Calculated properties

Calculations on InSbSeTe2 (space group R3m) with PET-OMat-S+D3(BJ) (machine-learned potential) (remark: without LO-TO splitting) yield a highest-frequency Γ mode without LO–TO splitting of 173 cm^-1.
With DFT (PBEsol), we obtain for MnFe2 (space group No. 12) ([001] axis strained by +2.4%, remaining dimensions unchanged) a DOS near EF (about ±0.4 eV) of 1.131 states/eV per atom, a maximum spin magnetic moment on a single atom of 1.536 Bohr magnetons, an E_strain of 7.497 meV atom⁻¹ and a uniaxial normal stress (compression negative) of 9.504 GPa.
Calculations on hexagonal CdTe with revPBE+D3 yield a C33 of 62.09 GPa, a C44 of 9.17 GPa, a VRH Poisson's ratio of 0.380, a speed of sound (longitudinal, polycrystalline) of 3.009 km s⁻¹, a transverse sound velocity vt of the polycrystalline aggregate of 1.323 km s⁻¹ and a θD^el of 137.1 K. As measured, CdTe (phase not stated) has a Debye temperature of 158 K (bulk value). As measured, CdTe (zincblende, F-43m) has a Poisson's ratio of 0.41, a longitudinal speed of sound of 3.35 km/s and a transverse speed of sound of 1.7 km/s (300 K).
Calculations on CdHgTe2 (space group P3m1) with DFT (PBE) yield an a of 4.691 Å, a lattice constant c of 7.687 Å, a calculated density of 6.441 g/cm³, an avg. NN distance rNN of 2.874 Å, a shortest Te–neighbor distance in the first coordination shell of 2.870 Å and a longest center-to-vertex distance in the Te coordination polyhedron of 2.886 Å.
Calculations on BaPb3 (space group Pm-3m) with SevenNet-0 (machine-learned potential) yield a lowest optical-branch frequency at the BZ center (negative for an imaginary mode) of -25.37 cm^-1.
With PBEsol+D3(BJ), we obtain for AuAgGa2 (space group No. 225) (pressure: 12 GPa) a DOS near EF (about ±0.2 eV) of 0.385 states/eV per atom and a Fermi-surface average of vF of 9.542 10⁵ m/s.
With r2SCAN meta-GGA, we obtain for In2AlAs2Sb (space group No. 156) (under biaxial strain of -2.4% in the (0001) plane) a lowest optical-branch frequency at the BZ center (negative for an imaginary mode) of 33.54 cm^-1.
Calculations on SbFeNAs (space group No. 160) with PBE+D3(BJ) (remark: doubtful) yield a mean atomic volume of 15.0 Å3/atom.
With DFT (PBE), we obtain for Sc2CaHfO6 (space group R3) a calculated bandgap energy of 4.45 eV.
Calculations on orthorhombic RuB2 ((001) biaxial strain, ε∥ = +2.4%, ε⊥ = 0) with MACE-MPA-0 (machine-learned potential) (remark: without LO-TO splitting) yield a highest-frequency Γ mode without LO–TO splitting of 607 cm^-1.
Calculations on Ca2ZrTiO6 (space group Pmm2) with DFT (PBE) (remark: doubtful) yield an effective mass of electrons of 1.03 mₑ.
Calculations on HfSn3O8 (space group Pmmm) (+1.5% shear strain between [100] and [001]) with DFT (PBE) (remark: doubtful: the differences between the cells may be largely numerical noise or rounding) yield a hole effective mass mh* harmonically averaged over directions of 1.600 mₑ.
With rev-vdW-DF2, we obtain for TaWMo2N2 (space group No. 11) (+1.5% [100] uniaxial strain) a DOS near EF (about ±0.4 eV) of 0.328 states/eV per atom.
With r2SCAN meta-GGA, we obtain for SnGeO4 (space group No. 65) a θD^el of 638.8 K.
With DFT-LDA, we obtain for PdCoTe2Se2 (space group No. 10) a mean atomic volume of 20.6 Å3/atom.
With DFT (PBEsol), we obtain for GaAl2N3 (space group No. 164) (under biaxial strain of +2.4% in the (10-10) plane) a lowest optical-branch frequency at the BZ center (negative for an imaginary mode) of 129.7 cm^-1, a mean high-frequency relative permittivity of 6.132 and a n∞ (orientational average) of 2.476. Experimentally, GaAl2N3 (alloy, P63mc) has a refractive index of 2.174 (film, in the basal plane, prism coupling at 632.8 nm).
Calculations on SnPb3S4 (space group No. 65) with DFT (PBEsol) yield a longest center-to-vertex distance in the S coordination polyhedron of 2.967 Å.
With DFT (PBE), we obtain for TiMoPt2Ni2 (space group No. 12) a shortest Ti–neighbor distance in the first coordination shell of 2.697 Å and a longest center-to-vertex distance in the Ti coordination polyhedron of 2.823 Å.
With DFT (PBE), we obtain for VAlO3 (space group No. 161) (ferromagnetic) a maximum spin magnetic moment on a single atom of 1.519 Bohr magnetons.
Calculations on Hf3Zr5Si8 (space group No. 6) with DFT (PBE) yield a DOS near EF (about ±0.4 eV) of 0.307 states/eV per atom.
With PET-OMat-S (machine-learned potential), we obtain for Ti2RhAl (space group No. 123) a lowest optical-branch frequency at the BZ center (negative for an imaginary mode) of 151.7 cm^-1.
Calculations on ZnOsAs2 (space group No. 160) with MACE-MPA-0 (machine-learned potential) yield a lowest optical-branch frequency at the BZ center (negative for an imaginary mode) of 46.31 cm^-1.
Calculations on CuPt-ordered In2AsSb (under biaxial strain of -0.8% in the (11-20) plane) with DFT (PBEsol) yield an a of 4.440 Å, a lattice constant c of 21.71 Å, a calculated density of 5.689 g/cm³, an avg. NN distance rNN of 2.674 Å, a shortest As–neighbor distance in the first coordination shell of 2.625 Å and a longest center-to-vertex distance in the As coordination polyhedron of 2.693 Å.
Calculations on SnZnO2 (space group P4mm) with PBE+D3(BJ) yield an E_f of -1.17 eV/atom.
Calculations on Y5Pb3 (space group No. 193) (under biaxial strain of +1% in the (10-10) plane) with PET-OMAD-S (machine-learned potential) yield a mean atomic volume of 28.8 Å3/atom.
With DFT (PBEsol), we obtain for rutile TiO2 (space group No. 136) (under biaxial strain of +0.5% in the (001) plane) (remark: doubtful) a lowest optical-branch frequency at the BZ center (negative for an imaginary mode) of 49.03 cm^-1.
With r2SCAN meta-GGA, we obtain for InGaAlAs3 (space group Cm) a mean atomic volume of 24.5 Å3/atom.
Calculations on Na6MnO4 (space group No. 186) with DFT (PBEsol) yield a maximum spin magnetic moment on a single atom of 3.584 Bohr magnetons.
With DFT (PBEsol), we obtain for PtPd3Ni2Si3 (space group Amm2) (+3% uniaxial strain along [100]) an a of 3.626 Å, a b of 10.43 Å, a lattice constant c of 6.216 Å, a calculated density of 10.12 g/cm³, an avg. NN distance rNN of 2.352 Å and a shortest Ni–neighbor distance in the first coordination shell of 2.282 Å.
Calculations on Cd3Zn3STe5 (space group No. 8) with DFT (PBEsol) yield a shortest S–neighbor distance in the first coordination shell of 2.451 Å and a longest center-to-vertex distance in the S coordination polyhedron of 2.550 Å.
Calculations on Cu3Sn (space group No. 194) with DFT (PBEsol) yield a mean atomic volume of 13.9 Å3/atom. As measured, Cu3Sn (Cmcm) has a volume of 14.28 Å³/atom (293 K, diffraction).
Calculations on a 2D sheet of Sn2PNCl2 with r2SCAN+SOC yield a hole effective mass mh* harmonically averaged over directions of 0.273 mₑ.